Computed values

We ran revPBE on AlSb (space group F-43m) (remark: of the electrons alone, at long wavelengths) and found that its optical index n is 3.45 and its optical anisotropy Δn is 0.000. In the lab, it shows a refractive index of 3.2 (298 K).

When ScOs2 (space group P6_3/mmc) is calculated with r²SCANh, the E_form is -0.42 eV per atom.

When Al2W3O12 (space group Pbcn) is calculated with PBE+D3 (remark: D3 may have made this false; the highest of several in any direction), the ωLO(q → 0) is 1032 cm⁻¹.

We ran MS2 on γ-CuI and found that its mean atomic volume is 26.6 Å³ per atom. As measured, it has a volume of 27.74 Å³/atom (diffraction).

We ran BLYP on W18O49 (space group P2/m) and found that its E_form is -2.32 eV per atom. In experiments on it, the formation enthalpy is -13800 kJ/mol (monoclinic).

We ran r²SCANh on Ba2HgS5 (space group Pnma) and found that its calculated minimum direct energy gap is 2.60 eV.

When fcc Ca (space group Fm-3m) is calculated with MS2, the shear modulus (isotropic average) is 10.2 GPa, the isotropic Young's modulus is 25.9 GPa, the polycrystalline Poisson's ratio ν is 0.266, the single-crystal elastic constant C11 is 23.7 GPa, the single-crystal elastic constant C12 is 15.9 GPa and the single-crystal elastic constant C13 is 15.9 GPa. In experiments on it, the shear modulus is 7.4 GPa (fcc), the Young's modulus is 20.7 GPa, the Poisson's ratio is 0.305 (fcc (A1), 348 K), the C11 is 22.8 GPa (single crystal) and the C12 is 16 GPa (single crystal).

When beta-LiAl (space group Fd-3m) is calculated with MS2, the mean atomic volume is 15.7 Å³ per atom.

We ran GGA-PBE on BaTiSi3O9 (space group P-6c2) and found that its E_form is -2.94 eV per atom.

We ran HSE06, corrected for spin-orbit coupling on Bi2CdS4 (space group C2/m) and found that its calculated minimum direct energy gap is 1.90 eV.

We ran PBE+D3 on 1:2 ordered perovskite Ba3MgNb2O9 and found that its mean atomic volume is 13.7 Å³ per atom. Experiment gives it a volume of 13.65 Å³/atom (diffraction).

We ran r²SCAN+rVV10 on Heusler Ni2MnSn and found that its mean atomic volume is 13.5 Å³ per atom. In the lab, it shows a volume of 13.85 Å³/atom (diffraction).

When GdAgGe (space group P-62m) is calculated with HSEsol, the a-axis lattice constant is 7.106 Å and the lattice parameter c is 4.226 Å. In the lab, it shows a = 7.165, c = 4.234 Å (diffraction).

We ran GGA-PBEsol on fcc Pt and found that its shear modulus (isotropic average) is 63.0 GPa, its isotropic Young's modulus is 176 GPa, its polycrystalline Poisson's ratio ν is 0.398, its single-crystal elastic constant C11 is 356 GPa, its single-crystal elastic constant C12 is 254 GPa and its single-crystal elastic constant C13 is 254 GPa. Experimentally, it has a shear modulus of 61 GPa (fcc, commercial purity), a Young's modulus of 168 GPa (fcc), a Poisson's ratio of 0.39 (fcc, 293 K), a C11 of 347 GPa (cubic, single crystal, 298 K) and a C12 of 251 GPa (fcc).

When ZnS2 (space group Pa-3) is calculated with GGA-PBEsol, the a-axis lattice constant is 5.891 Å. Experiment gives it a = 5.954 Å.

We ran r²SCANh on pyrite-type MnSe2 (geometry optimized with r2SCAN) and found that its calculated electronic band gap is 1.52 eV.

We ran HSEsol on CeRu4P12 (space group Im-3) and found that its calculated minimum direct energy gap is 0.42 eV. As measured, CeRu4P12 (Im-3) has a band gap of 0.08 eV (filled skutterudite, NMR).

When 211 MAX phase Ti2AlC is calculated with SCAN, the longitudinal sound velocity is 8.77 km/s, the S-wave velocity VS is 5.52 km/s and the Debye characteristic temperature is 754 K. In experiments on it, the longitudinal speed of sound is 8.525 km/s (polycrystal, ultrasonic speeds of sound), the transverse speed of sound is 5.423 km/s (polycrystal, resonant ultrasound spectroscopy) and the Debye temperature is 732 K (211 MAX phase, from elastic constants).

When orthorhombic SnSe (space group Pnma) is calculated with B3LYP, the a-axis lattice constant is 12.720 Å, the unit-cell edge length b is 4.174 Å and the lattice parameter c is 5.045 Å. In the lab, it shows a = 11.518, b = 4.162, c = 4.444 Å (orthorhombic Pnma layered, 295 K, Pnma setting, X-ray diffraction, on the paper's own axes).

When LaRu4P12 (space group Im-3) is calculated with rVV10, the single-crystal elastic constant C33 is 273 GPa, the single-crystal elastic constant C44 is 98.6 GPa and the single-crystal elastic constant C66 is 98.6 GPa.

When rutile CoF2 is calculated with r2SCAN meta-GGA, the calculated electronic band gap is 1.75 eV.

We ran BEEF-vdW on MgFe2O4 (space group Imma) and found that its a-axis lattice constant is 5.964 Å, its unit-cell edge length b is 6.019 Å and its lattice parameter c is 8.414 Å.

We ran optB86b-vdW on D022 TaAl3 and found that its E_form is -0.32 eV per atom. When it is measured, the formation enthalpy is -26.1 kcal/mol (298 K).

When cubic BaZrO3 (space group Pm-3m) is calculated with optB86b-vdW (remark: without LO-TO splitting), the top zone-centre optical mode is 502 cm⁻¹. Measurements on it find a highest zone-centre phonon of 520 cm⁻¹ (cubic perovskite, ceramic, IR spectroscopy).